With DFT-PBE, we obtain for cubic perovskite strontium cobaltate [#221] (FM) a cell volume per atom of 11.3 Å^3/atom. As measured, SrCoO3 (Pm-3m) has a volume of 11.23 Å³/atom (diffraction).

With rev-vdW-DF2, we obtain for 2H-SiC [P63mc] (started as wurtzite) a calculated smallest valence-to-conduction band gap at the same k-point of 3.977 eV. Measurements on SiC (cubic, F-43m) find a smallest direct gap of 6.0 eV (300 K).

With DFT-PBE, we obtain for V4C3Si [P63/mmc] a calculated bandgap energy of 0.00 eV.

With LAK, we obtain for VTiCN [#123] (in the unit cell of TiNbCN) a calculated bandgap energy of 0.00 eV.

Calculations on ordered PtS$_{0.2}$SeTe$_{0.8}$ [#156] with PBE+D3(BJ) yield an E$_{form}$ of -0.37 eV/atom.

Calculations on manganese monotelluride [#63] (+2.4% strain applied along the [010] axis) with MACE-MPA-0 (machine-learned potential) (remark: doubtful: it relaxed to a cell whose proportions differ from the given one's by over 8%) yield a cell volume per atom of 24.0 Å^3/atom. As measured, unstrained MnTe (P63/mmc) has a volume of 25.25 Å³/atom (diffraction).

Calculations on NiCo$_{2}$Li$_{3}$O$_{6}$ [#12] with hybrid DFT (HSE06) yield a total magnetic moment per atom of 0.08 μ_B/atom.

Calculations on NbTa$_{6}$C$_{7}$ [#166] (at a pressure of 6 GPa) with DFT (r2SCAN) yield a change in cell volume of -1.720 %.